L10 iron platinum (space group P4/mmm, #123), 20 GPa | WC | net magnetic moment μ 1.59 μB/atom; vs experimental value: FePt (P4/mmm) at ambient pressure: net moment = 1.7 μB/atom
Cd3HgS3Se (space group P3m1), +2.4% shear strain between [1-100] and [11-20] | GGA-PBE | mean nearest-neighbor separation 2.592 Å | shortest Se–neighbor distance in the first coordination shell 2.668 Å | longest center-to-vertex distance in the Se coordination polyhedron 2.694 Å
ilmenite sodium antimonate, -0.5% (0001) biaxial strain | DFT-LDA | cell volume per atom 12.7 Å³ per atom; vs experimental value: unstrained NaSbO3 (R-3): volume = 12.92 Å³/atom (diffraction)
CrSbS3, sheet, -2.4% biaxial strain in its plane | GGA-PBEsol (remark: doubtful) | electron work function 5.10 eV
Nd2PdO4 (space group I4/mmm, #139), at the lattice parameters of Nd2CuO4 | GGA-PBE | maximum local spin moment 2.874 μB
Ga3Al3N5P (space group Cm), -1.5% biaxial strain in the (001) plane | PBE+D4 (remark: doubtful) | DOS near EF (about ±0.4 eV) 0.021 states/eV per atom
zirconium ditelluride, two-dimensional crystal, at the lattice parameters of TiTe2 | r2SCAN meta-GGA | electron work function 4.83 eV
Mn2PtNi (space group Pmmm) | GGA-PBEsol | net magnetic moment μ 2.16 μB/atom
GeSb2Se4 (space group I-4m2, #119) | SevenNet-0 (machine-learned potential) | formation energy from the elements -0.18 eV/atom
InGa2N3 (space group I-4m2, #119), uniaxial [001] strain of +2% | r2SCAN meta-GGA | mh* (harmonic average over directions) 0.255 m_0 | energy difference ΔE with respect to the unstrained lattice 2.373 meV/atom | longitudinal stress in uniaxial tension (+) or compression (−) 3.126 GPa
CsLaNi4As4 (space group C2/m) | rSCAN | cell volume per atom 19.6 Å³ per atom
La4CuAlO8 (space group C2/m), -1.2% biaxial strain in the (010) plane | MACE-MPA-0 (machine-learned potential) | energy difference ΔE with respect to the unstrained lattice 2.753 meV/atom | mean in-plane stress (negative in compression) -2.679 GPa
HfO2 (space group P42/nmc) | LDA (VWN) | calculated minimum vertical band gap 4.552 eV; vs experimental value: HfO2 (monoclinic, P21/c): smallest direct gap = 5.61 eV (powder, 300 K, diffuse reflectance)
Pb3Si5 (space group Pmm2, #25), under uniaxial strain of +1% in the [100] direction, other dimensions fixed | MACE-MPA-0 (machine-learned potential) | energy difference ΔE with respect to the unstrained lattice 0.576 meV/atom | longitudinal stress in uniaxial tension (+) or compression (−) 0.665 GPa
Pb3SnS2Te2 (space group P4/mmm, #123) | PET-OMat-S (machine-learned potential) | Hill shear modulus 22.14 GPa | Hill Young's modulus EH 57.45 GPa | C11 75.71 GPa | C12 50.03 GPa | C13 15.79 GPa | C33 110.7 GPa
La2NiO4 (space group Fmmm), +4.5% shear strain between [001] and [110] | r2SCAN meta-GGA | mean nearest-neighbor separation 2.129 Å | shortest La–neighbor distance in the first coordination shell 2.335 Å